First-principles data

## Y₂Zn₁₇ in #166, +1.2% biaxial strain in the (0001) plane
DFT-PBEsol results
cell volume per atom: 15.4 Å3/atom
experiment: unstrained Y2Zn17 (R-3m): volume 16.07 Å³/atom (diffraction)

## Rh₂Cu₇ in #162
r2SCAN+rVV10 results
cell volume per atom: 11.9 Å3/atom

## Nb₂NiBi in #11
DFT-HSE06 results
cell volume per atom: 17.9 Å3/atom

## Rb₄ZnCdPbSn in #8
DFT-r2SCAN results
cell volume per atom: 41.3 Å3/atom